DFT results

PET-MAD-S 1.6 (machine-learned potential) run on Mg4SiGe [R-3m] finished: lowest optical phonon at the zone centre (negative if imaginary) = 114.2 cm⁻¹
LAK run on orthorhombic AuAlTi2O6 [#25] (remark: doubtful: it includes the strain energy of another functional's geometry) finished: formation energy = -2.52 eV per atom
DFT-PBEsol run on orthorhombic BaSrHfTiO6 [#47], -2% strain applied along the [001] axis finished: energy relative to the unstrained cell = 4.524 meV/atom, uniaxial stress, positive in tension = -5.544 GPa
GFN1-xTB (tight binding) run on monoclinic In4PAs2Sb [#8] finished: lowest optical phonon at the zone centre (negative if imaginary) = -32.21 cm⁻¹
EAM (force field) run on trigonal Co5Ag2Cu [#156], (0001) in-plane biaxial strain of -2.25% finished: volume = 12.6 Å³ per atom
DFT-r2SCAN run on monoclinic YGa2Al3N6 [#8] finished: computed band gap = 2.94 eV
DFT-PBEsol run on Ba3SrSn2O8 [Amm2] finished: volume = 15.9 Å³ per atom
r2SCAN+rVV10 run on rock-salt MgSe [#225] (remark: without LO-TO splitting) finished: highest zone-center phonon frequency = 190 cm⁻¹
PBE+D3(BJ) run on trigonal In2Ga2SSe3 [#156] finished: lowest optical phonon at the zone centre (negative if imaginary) = 19.83 cm⁻¹
DFT-PBEsol run on MnP-type NiSi, (001) in-plane biaxial strain of +1.2% finished: lattice constant a = 5.143 Å, lattice constant b = 3.416 Å, lattice constant c = 5.436 Å, density = 6.037 g/cm³, mean distance to the nearest neighbour = 2.273 Å, shortest distance from Ni to its first shell of neighbours = 2.273 Å [measured: NiSi (Pnma): a = 5.18, b = 3.34, c = 5.62 Å (diffraction, on the paper's own axes); unstrained NiSi (B31 (MnP type), Pnma): density = 5.86 g/cm³]
rSCAN run on rhombohedral Ge3Sn3N8 [#166], (11-20) in-plane biaxial strain of +2% finished: computed smallest direct gap = 0.663 eV
DFT-PBE run on tetragonal CoCuAl2 [#123], P = 4 GPa finished: change in volume = -2.650 %
DFT-r2SCAN run on orthorhombic NiGe [#62] finished: volume = 13.3 Å³ per atom [measured: volume = 13.40 Å³/atom (diffraction)]
DFT-PBEsol run on C54 TiSi2, -2% strain applied along the [001] axis finished: density of states within about 0.2 eV of the Fermi level = 0.348 states/eV per atom, energy relative to the unstrained cell = 7.907 meV/atom, uniaxial stress, positive in tension = -8.950 GPa
PET-OMat-S (machine-learned potential) run on InGaAsSb [Pmm2], +1.5% biaxial strain in the (010) plane finished: volume = 30.5 Å³ per atom
DFT (LDA) run on ZnHgSTe [Pmm2] finished: volume = 25.4 Å³ per atom